DFT-LDA gives the (010) surface of Pb2SSe in C2/m (10.5 Å film) a mean nearest-neighbor separation of 2.844 Å, a slab thickness d between the centres of the outermost atoms of 8.396 Å and a minimum interatomic distance of 2.760 Å.
HSE06@PBE predicts that the SnGe₂Te₃(010) surface in Cm (6.4 Å film) has a calculated Eg of 0.86 eV.
PET-MAD-S 1.6 (machine-learned potential) gives NbMoCN in P6₃mc a Voigt–Reuss–Hill shear modulus of 175.4 GPa, a VRH-averaged elastic modulus E of 433.2 GPa, an elastic stiffness coefficient c11 of 474.5 GPa, an elastic stiffness coefficient c12 of 161.1 GPa, an elastic stiffness coefficient c13 of 154.2 GPa and an elastic stiffness coefficient c33 of 567.9 GPa.
HSE06@PBE predicts that a sheet of Ga2TeSe in Cm (2 layers) (remark: doubtful) has a valence band maximum below the vacuum level of 5.65 eV.
HSE predicts that the YSc₄N₅(100) surface in C2/m (18.8 Å film) has a calculated Eg of 1.13 eV.
MACE-MPA-0 (machine-learned potential) predicts that the wurtzite AlP(112̄0) surface (9.7 Å film) has a surface energy per unit area of 0.79 J m⁻².
rigid-ion Morse (force field) gives ordered Sn₀.₅Si₀.₅O₂ in P4̄2₁m a volume per atom of 10.1 Å³/atom.
Measurements on SiO2 (P3121) find a volume of 12.56 Å³/atom (diffraction). MACE-MPA-0 (machine-learned potential) gives SiO₂ in Pna2₁ a volume per atom of 15.7 Å³/atom.
GGA-PBEsol predicts that Bᵢ⁰ in MgZn2-type HfAl₂ (36-atom cell, Al-rich) (remark: doubtful: it includes the strain energy of another functional's geometry) has a formation energy of 2.12 eV.
GGA-PBEsol gives the LiMg₂Sn(010) surface in Cm (8.3 Å film) a vacuum work function of 3.34 eV.
GGA-PBE predicts that a film with its surfaces parallel to the (112̄0) planes of Ge₃C (about 7 Å thick, with Si for the outermost Ge) has a valence band maximum below the vacuum level of 4.68 eV.
r²SCAN gives N(O) (4-fold site) in ordered Hf₀.₂₅Zr₀.₅Ti₀.₂₅O₂ in Fmm2 (1 in 16) a unit-cell parameter a of 6.924 Å, a b lattice parameter of 7.425 Å, a c-axis lattice parameter of 10.34 Å, a ⟨dNN⟩ at the dopant site of 1.927 Å and a per-atom volume change ΔV/V0 of 0.766 %.
PBE+D3(BJ) predicts that VSnSe₄ in C2/m has a net magnetic moment μ of 0.13 μB per atom.
r²SCAN gives orthorhombic ZnSiN₂ in Pna2₁ a volume per atom of 10.3 Å³/atom.
PET-OMAD-S (machine-learned potential) gives ordered MgAl₀.₅In₁.₅S₄ in R3̄m a ΔHf of -0.94 eV/atom.
SevenNet-l3i5 (machine-learned potential) gives Zr2NbCN2 in Imm2 (remark: without LO-TO splitting) a maximum zone-center phonon frequency (no LO-TO splitting) of 574 cm^-1.
GGA-PBE predicts that the trigonal Te(101̄1) surface in P3₁21 (11.6 Å film) has a surface energy per unit area of 0.46 J m⁻².
r²SCAN predicts that V(Cu)⁰ (site 1 of 2) in ordered CuIn₀.₂₅Ga₀.₇₅O₂ in P2/m (32-atom cell) has an average nearest-neighbor outward relaxation at the defect site of 0.059 Å and a maximum host-atom displacement of 0.085 Å.
r2SCAN+rVV10 gives Ti₂NbN₃ in I4/mmm (remark: doubtful: it includes the strain energy of another functional's geometry) a ΔHf of -1.71 eV/atom.
r²SCAN gives Br substituting for S in β-NaS in P63/mmc (1 in 16) (remark: doubtful: it includes the strain energy of another functional's geometry) a ΔE_sub of -0.45 eV.
r2SCAN+D3(BJ) gives V(Nb)⁰ in NbWSe₄ in P6̄m2 (54-atom cell) an average nearest-neighbor outward relaxation at the defect site of 0.069 Å and a maximum host-atom displacement of 0.138 Å.
PBE+D3(BJ) gives a sheet of tetradymite-type Sb2SeTe2 in R-3m (1 layer) a mean nearest-neighbor separation of 2.980 Å, a thickness between the outermost atoms of 7.078 Å and a unit-cell parameter a of 4.163 Å.
GGA-PBE gives a film with its surfaces parallel to the (111) planes of Co (about 8 Å thick) a N(E) within ~0.2 eV of EF of 0.742 states/eV per atom, a spin polarization near the Fermi level of -59.72 % and a maximum atom-resolved spin moment of 1.734 Bohr magnetons.
GGA-PBE gives a film with its surfaces parallel to the (0001) planes of Mn₃Ir (about 8 Å thick, with Mg for the outermost Mn) a N(E) within ~0.2 eV of EF of 0.939 states/eV per atom.